First-principles data

When Pb2ZnNSb (P21/m, no. 11) is calculated with DFT (PBEsol), the d_avg (Pb site to first-shell neighbours) is 2.649 Å.

We ran HSE06@PBE on SrAs2O6 (P-31m, no. 162) (under 7.5 GPa) and found that its calculated band-gap energy is 5.93 eV.

When CrTe2 (C2/m) (spins 120° spiral) is calculated with WC, the N(E) within ~0.4 eV of EF is 0.578 states/eV per atom and the largest local spin magnetic moment μ_spin is 2.604 Bohr magnetons.

We ran PET-OMAD-S (machine-learned potential) on BaRu2BiP (I4mm, no. 107) and found that its C44 is 42.09 GPa, its ν (Hill average) is 0.245, its longitudinal acoustic velocity (polycrystalline average) is 3.728 km/s, its vt (polycrystal) is 2.166 km/s and its Debye temperature ΘD from the average sound velocity is 253.9 K.

When FeIr4 (C2/m, no. 12) (ε_biax = -1% in the (001) plane) is calculated with HSE06 hybrid DFT, the magnetization M is 0.00 μB/atom.

When TaPt3Se8 (C2/m, no. 12) (uniaxial strain ∥ [001]: +0.8%) is calculated with rVV10, the calculated band-gap energy is 0.00 eV.

When MnCu2 (Pnma, no. 62) is calculated with DFT (PBEsol), the average volume per atom is 11.8 Å³ per atom.

We ran HSE06+D3 on gamma-GaSe (R3m) (+1.5% uniaxial strain along [11-20], other dimensions held) and found that its calculated band-gap energy is 1.74 eV. When unstrained GaSe (R3m) is measured, the band gap is 2.1 eV (Photoluminescence).

When SnGePb6 (Pmm2) (at 0.5 GPa) is calculated with r2SCAN meta-GGA, the average volume per atom is 38.0 Å³ per atom.

When C22H32S4 (P-1, no. 2) is calculated with PBEsol+D3, the average electron effective mass is 3.28 m_e.

When PdAgCuO4 (Imma, no. 74) is calculated with MACE-MPA-0 (machine-learned potential) (remark: without LO-TO splitting), the top zone-centre optical mode is 466 cm-1.

We ran PET-MAD-S 1.6 (machine-learned potential) on LiF2H (R-3m, no. 166) and found that its average volume per atom is 8.3 Å³ per atom.